{"formula": "orthorhombic Sr₂Si₅N₈", "sg": "Pmn2₁", "xc": "r2SCANh", "V/N [Å³/atom]": 12.1}
{"formula": "Na2CoGaO4", "sg": "R-3m", "xc": "r2SCAN+U", "V/N [Å³/atom]": 9.7}
{"formula": "rhombohedral InYTe₂", "sg": "R3̄m", "xc": "r2SCANh", "V/N [Å³/atom]": 34.2}
{"formula": "LuPrO₃ perovskite", "xc": "r²SCAN", "V/N [Å³/atom]": 14.5}
{"formula": "cubic Pd₇Ge", "sg": "Fm3̄m", "xc": "r²SCAN", "V/N [Å³/atom]": 14.9}
{"formula": "hexagonal InRhDy", "sg": "P6̄2m", "xc": "r2SCAN+rVV10", "V/N [Å³/atom]": 20.6, "expt.": "volume 20.84 Å³/atom (diffraction)"}
{"formula": "Mo24InSi7", "sg": "Im-3", "xc": "r²SCAN", "V/N [Å³/atom]": 14.8}
{"formula": "orthorhombic SnCu₂Tl₂S₄", "sg": "Ibam", "xc": "r²SCAN", "V/N [Å³/atom]": 23.0, "expt.": "volume 22.58 Å³/atom (175 K, diffraction)"}
{"formula": "tetragonal Ag₆CaSi₂", "sg": "P4/mmm", "xc": "r²SCAN", "V/N [Å³/atom]": 18.3}
{"formula": "MgZr36C24", "sg": "R-3", "case": "no spin", "xc": "r²SCAN", "V/N [Å³/atom]": 15.9}
{"formula": "ErNiSi2", "sg": "Cmcm", "xc": "r²SCAN", "V/N [Å³/atom]": 15.8, "expt.": "volume 15.99 Å³/atom (295 K, diffraction)"}
{"formula": "B2 ZnAu", "sg": "Pm3̄m", "xc": "r²SCAN", "V/N [Å³/atom]": 15.6, "expt.": "volume 15.48 Å³/atom (diffraction)"}